First-principles data

crystal; space group; case; functional; remark; volume [Å3/atom]; observed
Ba2Pd2Ag; C2/m, No. 12; -; AM05; -; 25.8; -
Ag2ZnSiS2Te2; Fmm2, No. 42; -; PBEsol; -; 24.4; -
L21 TiPd2In; -; -; HSE06; -; 16.4; -
CaMgBi; I4/mmm, No. 139; -; PET-OMAD-S (machine-learned potential); -; 27.6; -
vacancy-ordered double perovskite Rb2PtCl6; Fm-3m, No. 225; -; PET-MAD-S 1.6 (machine-learned potential); -; 27.8; volume 26.82 Å³/atom (diffraction)
HfTiNiSi3; Amm2; -; HSE06; -; 14.9; -
InAl3P2SbAs; Amm2, No. 38; at 4.5 GPa; HISS+SOC; -; 22.8; -
Cu2O; Pn-3m; +2.25% uniaxial strain along [111]; r2SCAN; -; 12.8; unstrained Cu2O (Pn-3m): volume 12.96 Å³/atom (diffraction)
Nb3B4; Immm; -; HISS; -; 10.2; volume 10.97 Å³/atom (diffraction)
CuAu-type NiPt; -; -; PBEsol; -; 12.8; -
MgCuTe2; Amm2; -; HSE06; -; 25.4; -
YLuO3; Pnma, No. 62; -; PBEsol; -; 13.3; -
Bi4SOSe2Cl4; Cm; -; MACE-MPA-0+D3(BJ) (machine-learned potential); doubtful: it relaxed to a cell whose proportions differ from the given one's by over 8%; 27.0; -
CuGaSeTe; I2_12_12_1, No. 24; -; PBEsol; -; 24.1; -
Ag4IClBr2; I-4; -; PBEsol; -; 29.1; -
Sr3Ca3SnS8; R-3m, No. 166; +1.5% uniaxial strain along [11-20]; PET-OMAD-S (machine-learned potential); -; 25.7; -